Computed values

When A15 Nb3Au is calculated with DFT-PBEsol, the volume is 17.3 Å³/atom. In the lab, it shows a volume of 17.66 Å³/atom (diffraction).
We ran PET-OMAD-S+D3(BJ) (machine-learned potential) on HfGeSeTe3 in Cmc21 (at 4 GPa) and found that its volume is 23.5 Å³/atom.
When TaMoCo4 in P-3m1 is calculated with DFT-HSE06 (remark: doubtful), the volume is 13.0 Å³/atom.
We ran PET-MAD-S 1.6 (machine-learned potential) on Pb2Sn3HgTe6 in C2/m (-2.4% uniaxial strain along [010]) and found that its volume is 32.6 Å³/atom.